First-principles data

## monoclinic CoNiSi4 [#12]
GGA-PBEsol results
volume: 13 Å^3/atom

## B2 MgAg [Pm-3m]
WC results
density of states within about 0.4 eV of the Fermi energy: 0.285 states/eV per atom

## TiS2 [P63/mmc], sheet, 3 layers
DFT-LDA results
theoretical bandgap energy: 0.0 eV
experimental value: TiS2 (P-3m1): band gap = 1.0 eV (film, 1 layer, ARPES)

## orthorhombic ScV2Ni2N5 [#65]
GGA-PBE results
remark: doubtful: it includes the strain energy of another functional's geometry
E_form: -0.1 eV per atom

## tetragonal TiAg [#129], neutral carbon interstitial, 32-atom cell, Ag-rich
GGA-PBE results
remark: doubtful: it includes the strain energy of another functional's geometry
E_form: 0.2 eV

## rhombohedral CdZnAsCl [#160], neutral cadmium-on-zinc antisite, 28-atom cell, from the pure elements
DFT-LDA results
remark: doubtful: it includes the strain energy of another functional's geometry
E_form: 0.2 eV

## Mg2Ni [I4/mcm], (101) surface, 5.9 Å film
DFT-LDA results
surface formation energy: 1.2 J/m2

## trigonal GeSiC [#156]
PET-OMAD-S (machine-learned potential) results
volume: 14 Å^3/atom